Calculated properties

| Crystal | Space group | System | Functional | Calculated electronic band gap Eg with SOC included [eV] | measured |
|---|---|---|---|---|---|
| InTa9O24 | C2/c | - | r2SCAN | 3.73 | - |
| Tl2Hg3Se4 | C2/c | gap: HSE06, wavelength: 589, thickness: 500 | HSE06, changed by as much as spin-orbit coupling changes PBE's | 1.75 | optical gap 1.57 eV (at an unstated temperature) |